rhombohedral ordered Cd$_{0.5}$Hg$_{0.5}$Te (R3m, #160); PBEsol (remark: without LO-TO splitting); highest zone-center phonon frequency: 145 cm⁻¹
rhombohedral LiO$_3$Br (R3m, #160); SevenNet-0 (machine-learned potential) (remark: without LO-TO splitting); highest zone-center phonon frequency: 790 cm⁻¹
AlB2-type zirconium diboride; PBEsol (remark: without LO-TO splitting); highest zone-center phonon frequency: 787 cm⁻¹
nitratine (sodium nitrate) (R$\bar{3}$c, #167); PBEsol (remark: without LO-TO splitting); highest zone-center phonon frequency: 1412 cm⁻¹ [measured: NaNO3 (R-3c): highest zone-centre phonon = 1384 cm⁻¹ (powder, film, micro-Raman)]
α-quartz silica (P3$_1$21, #152); PBEsol (remark: without LO-TO splitting); highest zone-center phonon frequency: 1140 cm⁻¹ [measured: highest zone-centre phonon = 1157 cm⁻¹ (1.5 K, infrared reflectivity fit)]
TaMo (P4/nmm); PET-OMAD-S (machine-learned potential) (remark: without LO-TO splitting); highest zone-center phonon frequency: 253 cm⁻¹
ZrWGe2 (P-6m2); PBEsol (remark: without LO-TO splitting); highest zone-center phonon frequency: 271 cm⁻¹
wurtzite boron phosphide; PET-OMAD-S (machine-learned potential) (remark: without LO-TO splitting); highest zone-center phonon frequency: 788 cm⁻¹ [measured: BP (zinc blende, F-43m): highest zone-centre phonon = 794 cm⁻¹ (300 K, Raman scattering)]
trigonal Pd$_2$AuInSn intermetallic (P3m1, #156); PET-MAD-S 1.6 (machine-learned potential) (remark: without LO-TO splitting); highest zone-center phonon frequency: 203 cm⁻¹
C15 HfNi2 (Fd-3m); PBEsol (remark: without LO-TO splitting); highest zone-center phonon frequency: 360 cm⁻¹
ScInAlN3 (P3m1), +2% uniaxial strain along [0001]; PET-OMat-S (machine-learned potential) (remark: without LO-TO splitting); highest zone-center phonon frequency: 632 cm⁻¹
tetragonal zinc tin antimonide (ZnSnSb$_2$) (I$\bar{4}$2d, #122); PBEsol (remark: without LO-TO splitting); highest zone-center phonon frequency: 202 cm⁻¹
hexagonal HfNbC$_2$ (hafnium niobium carbide) (P$\bar{6}$m2, #187); r²SCAN (remark: without LO-TO splitting); highest zone-center phonon frequency: 682 cm⁻¹
Ga4As3Sb (P3m1); PBEsol (remark: without LO-TO splitting); highest zone-center phonon frequency: 260 cm⁻¹
rhombohedral cadmium chloride (CdCl$_2$) (R$\bar{3}$m, #166), +1.2% equibiaxial strain in (0001); PBE+D3(BJ) (remark: without LO-TO splitting); highest zone-center phonon frequency: 222 cm⁻¹
marcasite iron disulfide; PBEsol (remark: without LO-TO splitting); highest zone-center phonon frequency: 482 cm⁻¹ [measured: highest zone-centre phonon = 455 cm⁻¹ (Raman scattering)]
tetragonal Al$_2$NP (P$\bar{4}$m2, #115); PBEsol (remark: without LO-TO splitting); highest zone-center phonon frequency: 533 cm⁻¹
hexagonal LaLiSi (lanthanum lithium silicide) (P6$_3$/mmc, #194); PBEsol (remark: without LO-TO splitting); highest zone-center phonon frequency: 428 cm⁻¹
LiBaSb (P63/mmc); PET-OMAD-S (machine-learned potential) (remark: without LO-TO splitting); highest zone-center phonon frequency: 325 cm⁻¹
NaCl-type strontium telluride; PBEsol (remark: without LO-TO splitting); highest zone-center phonon frequency: 119 cm⁻¹
famatinite-type In$_{0.25}$Ga$_{0.75}$P; PET-OMAD-S (machine-learned potential) (remark: without LO-TO splitting); highest zone-center phonon frequency: 370 cm⁻¹
trigonal HfTaC (hafnium tantalum carbide) (P3m1, #156); r²SCAN (remark: without LO-TO splitting); highest zone-center phonon frequency: 597 cm⁻¹
cubic magnesium silicide (Mg$_2$Si) (Fm$\bar{3}$m, #225), -2.25% equibiaxial strain in (001); PBEsol+D3(BJ) (remark: without LO-TO splitting); highest zone-center phonon frequency: 320 cm⁻¹ [measured: unstrained Mg2Si (Fm-3m): highest zone-centre phonon = 266.9 cm⁻¹ (300 K, infrared-active TO mode)]
rock-salt YS (Fm-3m); PBEsol (remark: without LO-TO splitting); highest zone-center phonon frequency: 299 cm⁻¹